crystal, space group, theory, remark, result, measured
Fe3Ni12Zn, Im-3m, r²SCAN, -, E_form -0.13 eV per atom, -
Ga2SiO5, P-1, r²SCAN, -, shear modulus G 98 GPa; tensile modulus 246 GPa, -
MgZn2Se3, Imm2, ensemble Monte Carlo (on r2SCAN's valleys corrected by HSE06), -, average electron velocity over the first 50 nm at 100 kV/cm 2.91 10⁷ cm/s; electron drift velocity under an applied field of 100 kV/cm 1.20 10⁷ cm/s, -
CaSiP2, I-42d, r2SCAN+rVV10, -, magnetization M 0.00 Bohr magnetons per atom, -
LiBa2Rh, R3m, r²SCAN, -, "r2SCAN electron-phonon resistivity at 300 K in the lowest-resistivity direction, including any SOC correction 40.71 μΩ·cm", -
Ti2VMo2, R-3m, r²SCAN, -, B0 170 GPa, -
Ca3RuO6, R-3, r²SCAN, -, maximum on-site magnetic moment 1.17 μB; magnetization 0.17 T; Fermi-level spin polarization magnitude 100 %; magnetic energy difference ΔE = E_other − EFM (lowest-energy other order) 17 meV per magnetic atom, -
Ba2Si3O8 (dibarium trisilicate), P21/c, r2SCAN+rVV10, -, shear modulus G 35 GPa; tensile modulus 89 GPa, -
BiSe2 (bismuth diselenide), C2/m, rev-vdW-DF2, -, mean atomic volume 27.8 A^3/atom, -
Cu3Ta7O19, P63/m, HSE06, -, calculated direct gap Eg^dir 2.65 eV, -
Sr3Si4, C2/c, r²SCAN, -, density 3.49 g/cc; energy relative to competing phases 12 meV/atom; cohesive energy 3.92 eV per atom; D(EF) 0.45 per eV per atom, -
Ag2BeSnSe4, I-4, r2SCAN+rVV10, -, density 5.68 g/cc; energy relative to competing phases 15 meV/atom; cohesive energy 3.50 eV per atom, -
Ga2Ge4O10(O2), P-1, DD-RSH-CAM with spin-orbit coupling, -, calculated bandgap energy 6.75 eV, -
Na2LiInP2, Ibam, HSE06, -, magnetization M 0.00 Bohr magnetons per atom, -
Lu3AlO6 (12-32), R-3, r²SCAN, -, specific surface energy 1.63 J/m², -
Ca2CrNbO6, P21/c, r2SCAN+U, without scattering by spins, "κL along a at 600 K (BTE, r2SCAN+U) 3.82 W/m·K; κ_lat,b (600 K, BTE, r²SCAN+U) 3.55 W/m·K; lattice thermal conductivity along the c axis at 600 K (BTE, r2SCAN+U) 3.85 W/m·K; lattice thermal conductivity along the most conductive direction at 600 K (BTE, r2SCAN+U) 4.17 W/m·K; average lattice thermal conductivity of the isotopically pure crystal at 600 K (BTE, r2SCAN+U) 3.83 W/m·K", -
Ag2ZnSiO4, Pc, r2SCAN's bands fitted to HSE06's (with spin-orbit coupling), -, input bandgap (HSE06+SOC) 2.18 eV, -
ScCrO3 (scandium chromite), R3c, r2SCAN+U, -, maximum on-site magnetic moment 2.39 μB; magnetization 0.00 T; magnetic energy difference ΔE = E_other − EFM (lowest-energy other order) -3 meV per magnetic atom, "ScCrO3 (Pnma): ordered moment 2.7 μB (for Cr, 1.5 K, neutron powder diffraction)"
AgCu2NbSe4, P-42m, HSE06, -, mean atomic volume 25.8 A^3/atom, -
CrSeCl, Pmmn, r2SCAN+rVV10, -, shear modulus G 26 GPa; tensile modulus 63 GPa, -
Ho2NiSi, Amm2, anisotropic Eliashberg theory in PBEsol, -, Tc obtained by solving the anisotropic Eliashberg equations 0.2 K, -
FeVMoO7, P-1, r2SCAN+U, -, magnetization M 0.00 Bohr magnetons per atom, -
AgCuAl2O4, P-6m2, r²SCAN, -, B0 181 GPa, -
Ga7AlP8, F-43m, HSE06, -, bandgap calculated with spin–orbit coupling (SOC) 2.24 eV; density 3.88 g/cc; energy relative to competing phases 3 meV/atom, -
MgCdZn2Se4 (001), I-42m, r2SCAN+rVV10, -, specific surface energy 0.64 J/m², -
Zn4TlP3, R-3m, r2SCAN+rVV10, -, mean atomic volume 19.7 A^3/atom, -
alpha-yttrium disilicate, -, r²SCAN, -, mean atomic volume 11.9 A^3/atom, volume 11.89 Å³/atom (diffraction)
ThTiO4, I41/amd, HSE06, -, E_form -3.60 eV per atom, -
chalcopyrite copper gallium telluride, -, "HSE06's gap, shifted by Allen-Heine-Cardona theory (r2SCAN) and a learned potential's expansion (of a structure that only it relaxed)", -, renormalised energy gap at 300 K based on r2SCAN phonons 1.22 eV, -
AsSe2, C2, r2SCAN's bands fitted to HSE06's (with spin-orbit coupling), -, input bandgap (HSE06+SOC) 1.72 eV, -
Ag2In2SiSe6, Cc, r2SCAN+rVV10, -, "lattice thermal conductivity along the a axis at 300 K from the Boltzmann transport equation with r2SCAN 0.62 W/m·K; r2SCAN lattice thermal conductivity κL in the b direction at 300 K from the phonon Boltzmann equation 0.49 W/m·K; κL along c at 300 K (r2SCAN-BTE) 0.69 W/m·K; Λ50 at 300 K (phonon BTE, r2SCAN) 59.5 nm; κL (avg., isotopically pure, 300 K, r2SCAN-BTE) 0.60 W/m·K; proportion of heat-carrying phonon scattering due to four-phonon interactions in an r2SCAN BTE calculation at 300 K 20.9 %", -
ZrPd2P2, P-3m1, r²SCAN, -, mean atomic volume 16.6 A^3/atom, -